Calculated properties

DFT (r2SCAN) predicts that Li2MnF6 in P-31c has a maximum atom-resolved spin moment of 2.778 Bohr magnetons.
DFT (LDA) gives Tl3Mg in P63/mmc (+1.5% uniaxial strain along [11-20]) (remark: doubtful) a N(E) within ~0.2 eV of E$_F$ of 0.449 states/eV per atom.
PBE+D3(BJ) predicts that Cd1 Hg1 Te2 in P$\bar{4}$m2 has a formation energy per atom of -0.20 eV atom⁻¹.
DFT (r2SCAN) gives Cs1 Pt2 S3 in R$\bar{3}$m a hole effective mass m$_h$* harmonically averaged over directions of 1.338 m_e.
DFT (PBE) gives O6 Se2 Ti1 Zr3 in Pm (at 3 gigapascals) (remark: doubtful) a conduction-band effective mass of 2.58 m_e.
DFT (r2SCAN) gives O8 Si1 Sn2 Ti1 in P3m1 a hole effective mass m$_h$* harmonically averaged over directions of 3.112 m_e.
DFT (r2SCAN) gives fcc molybdenum a N(E) within ~0.2 eV of E$_F$ of 1.168 states/eV per atom and an average Fermi velocity of 5.582 10⁵ m/s.
DFT (PBEsol) gives La2 O6 Sn1 Zn1 in Fm$\bar{3}$m a formation energy per atom of -2.45 eV atom⁻¹.
MACE-MPA-0 (machine-learned potential) gives H4 Na2 Ni1 O10 Se2 in P$\bar{1}$ (+2% (100) biaxial strain) a strain energy E$_s$ of 2.180 meV atom⁻¹ and a mean in-plane stress (negative in compression) of 1.490 GPa.
PBE+D3(BJ) gives Sb1 Se4 V1 in P6$_3$/mmc a mean atomic volume of 22.0 A^3/atom.
DFT (PBEsol) gives CaFe$_2$O$_4$ (calcium ferrite) in Cmcm (uniaxially strained by +2% along [001], zero transverse strain) a ⟨d$_{NN}$⟩ of 2.004 Å, a smallest first-neighbour distance of oxygen of 1.909 Å and a longest center-to-vertex distance in the O coordination polyhedron of 2.091 Å.
PBE0@PBE predicts that Ge2 Lu2 O5 in P$\bar{3}$m1 has a calculated lowest direct bandgap of 2.555 eV.
DFT (PBEsol) gives B2 NiZn a mean atomic volume of 11.5 A^3/atom. Measurements on it find a volume of 12.30 Å³/atom (diffraction).
revPBE predicts that InBi (indium bismuthide) in Immm has a N(E) within ~0.2 eV of E$_F$ of 0.437 states/eV per atom and an average Fermi velocity of 11.60 10⁵ m/s.
DFT (PBEsol) gives fluorite zirconium dioxide a calculated lowest direct bandgap of 3.770 eV. In the lab, ZrO2 (monoclinic, P21/c) shows a smallest direct gap of 5.3 eV (electron energy loss spectroscopy).
DFT (r2SCAN) gives ZrSi2O6 in C222 (at 4.5 GPa) a calculated lowest direct bandgap of 5.870 eV.